Calculated properties

[PBEsol] A15 Cr3Si: mean atomic volume = 11.1 A^3/atom [lab value: volume 11.81 Å³/atom (diffraction)]
[HSE06] monoclinic Zn2MoO4(SeO3) (No. 4): mean atomic volume = 14.4 A^3/atom [lab value: volume 13.87 Å³/atom (293 K, diffraction)]
[PBE0] monoclinic Sm2Mn3Sb4S12 (No. 12): mean atomic volume = 22.3 A^3/atom [lab value: volume 22.05 Å³/atom (293 K, diffraction)]
[rev-vdW-DF2] hexagonal CeNi2Al3 (No. 191): mean atomic volume = 16.1 A^3/atom
[PBE] FeSiO3 orthopyroxene: mean atomic volume = 12.3 A^3/atom [lab value: volume 10.94 Å³/atom (diffraction)]
[HSE06+D3] tetragonal ScAu2 (No. 139): mean atomic volume = 17.4 A^3/atom
[PBEsol] B2 HoRh: mean atomic volume = 18.9 A^3/atom [lab value: volume 19.26 Å³/atom (diffraction)]
[PBE] ErBiW2O9 (Pnma): mean atomic volume = 14.0 A^3/atom [lab value: volume 13.79 Å³/atom (293 K, diffraction)]
[BLYP] hexagonal Lu5Ge3 (No. 193): mean atomic volume = 24.1 A^3/atom
[BLYP] rhombohedral TiF3 (No. 167): mean atomic volume = 15.7 A^3/atom [lab value: volume 14.53 Å³/atom (diffraction)]
[r2SCAN0] Mn3Al2Si3O12 garnet: mean atomic volume = 9.6 A^3/atom [lab value: volume 9.83 Å³/atom (293 K, diffraction)]
[OFR2] LuAg2 (I4/mmm): mean atomic volume = 19.6 A^3/atom
[PBEsol] orthorhombic RbCuZrSe3 (No. 63): mean atomic volume = 24.6 A^3/atom
[LAK] monoclinic K2CuGa3Se6 (No. 15): mean atomic volume = 27.1 A^3/atom [lab value: volume 26.18 Å³/atom (293 K, diffraction)]
[HSE06] NdAlO3 perovskite (No. 167): mean atomic volume = 10.6 A^3/atom [lab value: volume 10.69 Å³/atom (diffraction)]
[revPBE] monoclinic TaCl4 (No. 12): mean atomic volume = 41.5 A^3/atom [lab value: volume 24.57 Å³/atom (diffraction)]
[r2SCAN] tetragonal LaB4 (No. 127): mean atomic volume = 11.3 A^3/atom [lab value: volume 11.21 Å³/atom (diffraction)]
[revPBE+D3] rhodochrosite (MnCO3) (No. 167) (remark: D3 may have made this false): mean atomic volume = 10.4 A^3/atom [lab value: volume 10.29 Å³/atom (295 K, diffraction)]
[PBEsol] orthorhombic La3Ni (No. 62): mean atomic volume = 28.3 A^3/atom
[r2SCANh] orthorhombic HfAu3 (No. 59): mean atomic volume = 17.9 A^3/atom
[HSE06+D3] monoclinic K2FeGe3Se8 (No. 4) (remark: D3 may have made this false): mean atomic volume = 27.2 A^3/atom [lab value: volume 28.22 Å³/atom (153 K, diffraction)]
[PBEsol, at 300 K with vibrations, on the crystal relaxed again in that] skutterudite RhAs3: mean atomic volume = 19.0 A^3/atom [lab value: volume 18.86 Å³/atom (diffraction)]
[r2SCAN] cubic LuIr2 (No. 227): mean atomic volume = 17.3 A^3/atom [lab value: volume 17.18 Å³/atom (diffraction)]
[LAK] monoclinic SrAl2O4 (No. 4): mean atomic volume = 13.9 A^3/atom [lab value: volume 13.71 Å³/atom (diffraction)]
[HSE06] K2Si4O9 (P63/m): mean atomic volume = 12.1 A^3/atom [lab value: volume 12.00 Å³/atom (diffraction)]
[HSE06+D3] orthorhombic Ba2YInSe5 (No. 36): mean atomic volume = 28.4 A^3/atom [lab value: volume 29.37 Å³/atom (153 K, diffraction)]
[LDA] CdI2-type CoBr2: mean atomic volume = 20.2 A^3/atom
[r2SCAN+rVV10] rock salt GdAs: mean atomic volume = 25.2 A^3/atom [lab value: volume 25.08 Å³/atom (diffraction)]
[rev-vdW-DF2] K2CuNbS4 (Fddd): mean atomic volume = 25.7 A^3/atom [lab value: volume 26.50 Å³/atom (diffraction)]
[LDA] B1 LaP: mean atomic volume = 26.2 A^3/atom [lab value: volume 27.18 Å³/atom (diffraction)]
[r2SCAN+rVV10] tetragonal Sc2Co (No. 140): mean atomic volume = 18.5 A^3/atom [lab value: volume 19.04 Å³/atom (diffraction)]
[MS2] O3-LiCoO2: mean atomic volume = 7.9 A^3/atom [lab value: volume 8.06 Å³/atom (diffraction)]